- cubic CsPbBr₃ (Pm3̄m), +5.4% shear strain between [001] and [110]: GW (G0W0@LDA) computed smallest direct gap 2.394 eV
- trirutile CoTa₂O₆: SevenNet-0 (machine-learned potential) volume 11.8 Å³/atom; vs experiment: volume = 11.43 Å³/atom (diffraction)
- CoTaSi₂ (Pnma): GGA-PBE energy of formation -0.34 eV/atom
- WCrO₆ (Cmm2): GGA-PBE volume 13.6 Å³/atom
- AgRu3 (Pm-3m), on the lattice of Ru3Rh: r²SCAN density of states within about 0.2 eV of the Fermi level 0.930 states/eV per atom, mean Fermi velocity 4.685 10⁵ m/s, spin polarisation near the Fermi level 3.41 %, largest spin moment on one atom 0.955 μB
- VSSe (P6̄m2): rev-vdW-DF2 net moment 0.24 μB/atom
- GaP (F4̄3m), on the lattice of InP: GGA-PBE (remark: without LO-TO splitting) top optical phonon 250 cm-1; vs experiment: unstrained GaP (zinc blende, F-43m): highest zone-centre phonon = 367 cm⁻¹ (Raman spectroscopy)
- SiSn (P3m1), -2% biaxial strain in the (11-20) plane: GFN1-xTB (tight binding) volume 26.7 Å³/atom
- MgTe (P6422): MACE-MPA-0 (machine-learned potential) lowest optical phonon at the zone centre (negative if imaginary) 34.67 cm⁻¹
- Hf₃Zr₂NiSn₃ (P6₃/mcm): GGA-PBE net moment 0.00 μB/atom
- Nb₂AsP (Imm2): TPSS (remark: doubtful) density of states within about 0.2 eV of the Fermi level 0.165 states/eV per atom, mean Fermi velocity 3.196 10⁵ m/s
- ScY₂AlO₆ (R3): HSE03 computed band gap 5.99 eV
- TiSiN₂O (Cc), +2.4% biaxial strain in the (001) plane: GGA-PBEsol energy relative to the unstrained cell 10.75 meV/atom, mean in-plane stress, positive in tension 5.097 GPa
- Al₄NPAs₂ (R3m): GFN1-xTB (tight binding) (remark: without LO-TO splitting) top optical phonon 567 cm-1
- Al₃PAsSb (P3m1), +2% uniaxial strain along [11-20]: GGA-PBE energy relative to the unstrained cell 2.845 meV/atom, uniaxial stress, positive in tension 1.850 GPa
- InGa2AlO6 (R3): MACE-MPA-0 (machine-learned potential) lowest optical phonon at the zone centre (negative if imaginary) 140.4 cm⁻¹
- SiNbN₂ (I4₁/amd): PET-OMAD-S (machine-learned potential) energy of formation -0.55 eV/atom
- HfZr₂GeO₈ (Cm): GGA-PBE volume 13.6 Å³/atom
- Co₂Ni₃Cu₃ (P4mm), +2% biaxial strain in the (110) plane: SCAN net moment 0.71 μB/atom
- AuCdSb (F4̄3m): GGA-PBE volume 24.8 Å³/atom
- Heusler TiCo₂Sn: GGA-PBE volume 14.1 Å³/atom; vs experiment: volume = 13.96 Å³/atom (diffraction)
- TiO₂-II, +0.5% biaxial strain in the (010) plane: GFN1-xTB (tight binding) energy relative to the unstrained cell 0.413 meV/atom, mean in-plane stress, positive in tension 1.436 GPa
- Sc₂GaAlS₆ (R3), +1% uniaxial strain along [0001]: GGA-PBEsol lattice constant a 6.275 Å, lattice constant c 16.95 Å, density 3.266 g/cm³, mean distance to the nearest neighbour 2.410 Å, shortest distance from Ga to its first shell of neighbours 2.382 Å, longest distance from Ga to its first shell of neighbours 2.636 Å
- LaCu₂InO₄ (C2/m), +1% biaxial strain in the (001) plane: SevenNet-0 (machine-learned potential) energy relative to the unstrained cell 1.237 meV/atom, mean in-plane stress, positive in tension 1.221 GPa
- WMo₂ReSe₈ (Pmm2), +1% biaxial strain in the (010) plane: optB88-vdW volume 21.6 Å³/atom
- GaInAsSb (P3m1): GGA-PBEsol shear modulus (Hill average) 27.50 GPa, Young's modulus (Hill average) 70.39 GPa, elastic constant C11 93.97 GPa, elastic constant C12 38.09 GPa, elastic constant C13 25.67 GPa, elastic constant C33 112.6 GPa
- Cu (Fm-3m): r²SCAN density of states within about 0.2 eV of the Fermi level 0.277 states/eV per atom, mean Fermi velocity 11.76 10⁵ m/s
- fct FePt: SevenNet-0 (machine-learned potential) lowest optical phonon at the zone centre (negative if imaginary) 98.21 cm⁻¹
- Mg₅Cd₃S₈ (Cmm2): GGA-PBE (remark: doubtful: it includes the strain energy of another functional's geometry) energy relative to the P-4 order 1.451 meV/atom
- Hf₃CN₂ (P2/m): PET-OMAD-S (machine-learned potential) lowest optical phonon at the zone centre (negative if imaginary) 108.8 cm⁻¹
- IrCo (R3̄m): LAK net moment 0.00 μB/atom
- GaAl₃Sb₂As₂ (R3m): PBE+D3 energy of formation -0.26 eV/atom